Simulation summary

| Formula | Symmetry | Case | Method | Remark | V/N [Å³ per atom] | lab value |
|---|---|---|---|---|---|---|
| Ti7CoCu8 | Pmm2 | +3% uniaxial strain along [001] | PBEsol | - | 13.5 | - |
| NiO | R-3m | +0.75% uniaxial strain along [1-100] | PET-OMat-S (machine-learned potential) | - | 9.5 | unstrained NiO (Fm-3m): volume 9.08 Å³/atom (diffraction) |
| W3VCrN5 | R3m | - | r²SCAN | not the ground state | 9.7 | - |
| Ba2OsP2 | I4/mmm | at 4 GPa | PET-OMat-S (machine-learned potential) | - | 28.9 | - |
| Fe4PtPdNi2 | Cmmm | - | MACE-MPA-0 (machine-learned potential) | - | 12.8 | - |
| Co2Cu3In5 | P3m1 | at 12 GPa | SevenNet-l3i5 (machine-learned potential) | - | 16.0 | - |
| Sn5ZnSe3Te3 | P3m1 | - | PBEsol | - | 34.9 | - |
| MgGa2SiAs4 | Ama2 | - | PBEsol | - | 23.2 | - |
| Ba2FePbS6 | P4/mmm | - | PBEsol | - | 24.1 | - |
| RbAuF4 | P4/mmm | at 10 GPa | LDA | - | 16.4 | RbAuF4 (I4/mcm) at ambient pressure: volume 18.86 Å³/atom (diffraction) |
| CaPtInSn | Cmc2_1 | at 2 GPa | PBEsol | - | 21.6 | - |
| AmI3 | P6_3/m | - | HSE06 | - | 37.8 | - |
| Rh3MnAs4 | Pm | - | MS-PBEl | doubtful | 15.2 | - |
| Ag2ZnSiSSe3 | Cm | +2.4% biaxial strain in the (001) plane | PET-OMAD-S (machine-learned potential) | - | 23.2 | - |
| CuZn7 | R-3m | - | r²SCAN | - | 13.7 | - |
| Sn3Hg3Se2Te4 | C2/m | C2/m order with 33% unlike pairs | r²SCAN | - | 28.4 | - |
| LaPt5As | P4/mmm | - | PBEsol | - | 17.5 | - |
| Sn3Ge12Pb | P3m1 | -1% uniaxial strain along [11-20] | r²SCAN | - | 26.0 | - |
| Co2Ga3 | P-4c2 | - | PBEsol | - | 13.2 | - |
| C2I4O2Pt2 | C2/c | at 6 GPa | r2SCAN+rVV10 | - | 22.1 | - |
| La2ScInO6 | P2_1/c | - | PET-OMAD-S (machine-learned potential) | - | 13.8 | - |
| CF4 phase II | - | - | r2SCAN+D3(BJ) | - | 12.6 | volume 13.32 Å³/atom (diffraction) |
| Mg2PN3 | Cmc2_1 | +2.4% biaxial strain in the (100) plane | MACE-MPA-0 (machine-learned potential) | - | 11.4 | unstrained Mg2PN3 (Cmc21): volume 10.87 Å³/atom (diffraction) |
| Ba4Pd | Pm-3m | - | MS-B86bl | - | 54.8 | - |
| CsKIn2F6 | R3 | +2.4% biaxial strain in the (10-10) plane | r²SCAN | - | 19.8 | - |
| Fe7Al | I4/mmm | +1.2% biaxial strain in the (001) plane | r²SCAN | - | 12.0 | - |
| BaPtPb | P2_13 | - | PET-MAD-S 1.6 (machine-learned potential) | - | 32.4 | - |
| In4SnSe4 | Pa-3 | - | r²SCAN | - | 29.9 | - |
| Hf3Zr3PtSb2 | P-62m | - | PBEsol | - | 21.0 | - |
| ZnN2O6 | Pa-3 | -1.6% uniaxial strain along [110] | PET-OMat-S+D3(BJ) (machine-learned potential) | - | 11.9 | - |
| C6H14AgN4O12 | P-1 | +1% biaxial strain in the (001) plane | rVV10 | - | 9.4 | - |
| Ir4As4Te3Se | R3 | - | r²SCAN | - | 19.4 | - |